the study of a defect (r2SCAN, against HSE06's band edges) predicts that H at an interstitial site in ErKSi₂O₆ (space group C2/c) has a defect's formation energy in mid-gap, under the growth that favours it of 1.29 eV.

RPBE predicts that the (010) surface of La2NiCu2 (space group Cmcm) has an adsorption energy of H by RPBE of -0.60 eV, an adsorption energy of NH2 by RPBE of -0.81 eV and an adsorption energy of H less that of NH2 by RPBE of 0.21 eV.

DFT-r2SCAN predicts that the (010) surface of Cu3SCl2 (space group Imm2) has a work function of 5.3 eV.

DFT-r2SCAN gives SrSiO2(OH)2 (space group Cc) a density of 3.47 g/cm³, an energy above competing phases of -2 meV/atom and a cohesive energy of 5.23 eV/atom.

r2SCAN+U gives the (10-1) surface of Cu2Ta4O11 (space group C2/c) a surface energy of 1.1 J/m2.

r2SCAN+rVV10 predicts that TiNi12In2Ga13 (space group F-43m) has a bulk modulus of 148 GPa.

r2SCAN+rVV10 gives HfTh₂O₆ (space group Immm) a shear modulus of 89 GPa and a Young's modulus of 236 GPa.

DFT-r2SCAN gives HgCa₆I₁₂ (space group R-3) an energy of formation of -1.7 eV/atom.

DFT-r2SCAN predicts that CuI (space group P-3m1) has a density of 5.71 g/cm³, an energy above competing phases of 14 meV/atom and a cohesive energy of 2.78 eV/atom. As measured, CuI (F-43m) has a cohesive energy of 124.6 kcal/mol (298 K). As measured, CuI (marshite, γ, sphalerite type, F-43m) has a density of 5.68 g/cm³.

DFT-r2SCAN gives the (01-12) facet of BiLuO₂ (space group R-3m) (remark: on (01−12), next to Lu and O) a barrier to splitting gaseous H2 in r2SCAN of 0.6 eV, a barrier to splitting adsorbed H2 in r2SCAN of 0.73 eV and a transition-state energy for splitting H2 in r2SCAN of 0.60 eV.

r2SCANh gives InZn₁₄CuS₁₆ (space group I-42m) a calculated band gap with spin-orbit coupling of 2.25 eV, a density of 4.21 g/cm³ and an energy above competing phases of 13 meV/atom.

RPBE gives the (101) facet of Ni₂CoGeAs (space group Pnma) (slab: large) an adsorption energy of H by RPBE of -0.61 eV, an adsorption energy of Cl by RPBE of -1.00 eV and an adsorption energy of H less that of Cl by RPBE of 0.39 eV.

r2SCAN+rVV10 gives the (0001) facet of Zr₂C (space group P-3m1) a surface energy of 1.6 J/m2.

DFT-r2SCAN predicts that the (010) facet of ReKO₃ (space group Cmmm) has a work function of 1.0 eV.

DFT-HSE06 gives BaMgSe2 (space group Pnma) a calculated least direct gap of 2.93 eV and a calculated band gap with spin-orbit coupling of 2.86 eV.

DD-r2SCANH with spin-orbit coupling gives CuYBaS₃ (space group Cmcm) a calculated band gap of 2.5 eV.

r2SCAN+rVV10 predicts that the (111) facet of SiTe₂ (space group I2₁3) has a surface energy of 0.3 J/m2.

DFT-r2SCAN gives Pt₃NiW₂ (space group Pm) a bulk modulus of 305 GPa.

DFT-r2SCAN gives TaZr₅C₆ (space group C2/c) a net moment of 0.0 μB/atom.

DFT-r2SCAN predicts that Ir₂Hf₇Te₂ (space group Imm2) has a net moment of 0.0 μB/atom.

DFT-r2SCAN predicts that In₃DyO₆ (space group Pcca) has an energy of formation of -2.3 eV/atom.

DFT-PBEsol gives Zr2Cd3 (space group I4/mmm) an energy of formation of -0.1 eV/atom.

vdW-DF-cx gives Bi2S3 (space group R-3m) a volume of 26 Å³/atom. Experimentally, Bi2S3 (Pnma) has a volume of 25.35 Å³/atom (diffraction).

DFT-r2SCAN gives V₁₁IrTi₅CrSr₆O₄₈ (space group P1) an energy of formation of -2.8 eV/atom.